Compound; Space group; System; Method; Remark; Result; experiment
Mg5Ag2Zn; Pbam; -; HISS; -; density of states within about 0.4 eV of the Fermi level 0.248 states/eV per atom; -
RbYIn2Cl6; R3; Br substituting for Cl (site 2 of 2), 1 in 24; PBEsol; -; "lattice constant a 7.723 Å; lattice constant c 19.50 Å; mean distance from the doped site to its nearest neighbour 2.830 Å; change in volume per atom 0.627 %"; -
Sc-Ti-Pt compound Sc₂TiPt₉; P4/mmm, #123; neutral Sc vacancy (V_Sc), 24 atoms per supercell; LDA; -; density of states within about 0.4 eV of the Fermi level 0.703 states/eV per atom; -
Ba₄BiSe₂ (barium bismuth selenide); I4₁/amd, #141; -; PBEsol; -; density of states within about 0.4 eV of the Fermi level 0.666 states/eV per atom; -
HgLiRbKF₆; F-43m, #216; -; r2SCAN; -; density of states within about 0.4 eV of the Fermi level 0.455 states/eV per atom; -
Pd6Cu2Ge; P-62m; -; vdW-DF3-opt2; doubtful: it includes the strain energy of another functional's geometry; formation energy -0.20 eV per atom; -
Au-Ag-Ga compound Au₅AgGa₂; I4/mcm, #140; neutral Ga vacancy (V_Ga), 32 atoms per supercell; HSEsol; -; density of states within about 0.4 eV of the Fermi level 0.221 states/eV per atom; -
Li2InAlSe4; I-42m; Ge substituting for In, 1 in 4; r2SCAN+rVV10; -; substitution energy 1.82 eV; -
Pd₅Se (palladium selenide); C2/m, #12; (100) facet, 15.4 Å thick film; LDA; doubtful: it includes the strain energy of another functional's geometry; surface energy 1.81 J/m²; -
Rh₅GaS₈ (rhodium gallium sulfide); I-4m2, #119; neutral Rh vacancy (V_Rh) (6-fold site), pure-element reservoirs, 28-atom supercell; HSE06; doubtful: it includes the strain energy of another functional's geometry; formation energy 1.78 eV; -
La₂Sb (lanthanum antimonide); P4/nmm, #129; (001) facet, 9.0 Å thick film; r2SCAN; -; density of states within about 0.2 eV of the Fermi level 1.440 states/eV per atom; -
BaCu2Sb2; P4/nmm; neutral Sb vacancy (4-fold site), 30-atom cell, from the pure elements; HSE06; doubtful: it includes the strain energy of another functional's geometry; formation energy 0.71 eV; -
tetragonal scheelite BiVO4; I41/a; -; r2SCAN; -; volume 12.7 Å³ per atom; BiVO4 (Pbcn): volume 13.44 Å³/atom (diffraction)
Ca3Mg2In2; Immm; (010) surface, 10.0 Å film; r2SCAN; -; surface energy 0.84 J/m²; -
Ca-Y-Au compound CaY₂Au₃; P4/mmm, #123; -; r2SCAN; -; formation energy -0.90 eV per atom; -
Nb-Rh-Al compound NbRh₂Al; -; film with its surfaces parallel to the (110) planes, approximately 8 Å thick; r2SCAN; -; work function 4.56 eV; -
Y-Ga-Al compound YGa₃Al₂; P-3m1, #164; (11-20) facet, 9.0 Å thick film; PBEsol; doubtful; density of states within about 0.2 eV of the Fermi level 0.672 states/eV per atom; -
Cr2C; I4/mcm; -; PBEsol; -; volume 8.7 Å³ per atom; -
Hf-Co-Au compound Hf₂CoAu; P2₁/m, #11; (010) facet, 4.2 Å thick film; r2SCAN; -; density of states within about 0.2 eV of the Fermi level 0.872 states/eV per atom; -
RbCeSe₂ (rubidium cerium selenide); R-3m, #166; (11-20) facet, 4.3 Å thick film; r2SCAN; doubtful: the cell isn't fully relaxed; magnetic moment 0.25 μB per atom; -
AcCuF₆ (actinium copper fluoride); R-3m, #166; (11-20) facet, 7.1 Å thick film; HSE06; -; largest spin moment on one atom 1.210 μB; -
KAgC₂ (potassium silver carbide); P4/mmm, #123; Cd dopant on an Ag site (Cd_Ag), site fraction 1/8; HSE06; -; "calculated widest gap near the Fermi level 3.067 eV; calculated gap between filled and empty levels 0.000 eV"; -
In3Al3NP5; P3m1; Fe substituting for Al (site 1 of 3), 1 in 9; PBE0; doubtful: the moment doesn't fit the electron count, so bands are partly filled on this k-mesh; "calculated gap between filled and empty levels 0.000 eV; net spin moment of the cell 4.5 μB; largest spin moment on one atom 3.766 μB"; -
Hf2AgZn2; P4/mbm; (100) surface, 10.0 Å film; r2SCAN+rVV10; -; surface energy 2.30 J/m²; -
ScZrSi (scandium zirconium silicide); P4/nmm, #129; neutral Zr-on-Sc antisite (Zr_Sc), 24 atoms per supercell; r2SCAN; -; density of states within about 0.4 eV of the Fermi level 0.724 states/eV per atom; -
La₂NiGaSi₂ (lanthanum nickel gallium silicide); Imm2, #44; -; MACE-MPA-0 (machine-learned potential); -; volume 21.6 Å³ per atom; -
TaW₂B₄ (tantalum tungsten boride); Immm, #71; (010) facet, 8.0 Å thick film; PBEsol; -; density of states within about 0.2 eV of the Fermi level 0.470 states/eV per atom; -
(100) InAg₂BS₄ surface; I-4, #82; 5.5 Å thick film; r2SCAN+D4; -; electron affinity 4.29 eV; -
Co-Pt-Ni compound CoPt₂Ni; R-3m, #166; (11-20) facet, 6.7 Å thick film; HSE06; doubtful: it includes the strain energy of another functional's geometry; surface energy 1.99 J/m²; -
L12 AuCu3; Pm-3m; As substituting for Cu, 1 in 24; vdW-DF3-opt2; doubtful: it includes the strain energy of another functional's geometry; substitution energy 0.76 eV; -
PdAu6In2; C2/m; -; r2SCAN+SOC; -; density of states within about 0.2 eV of the Fermi level 0.284 states/eV per atom; -
CsAuSe2S; C2/c; (001) surface, 3.5 Å film; PBEsol; -; calculated band gap 2.00 eV; -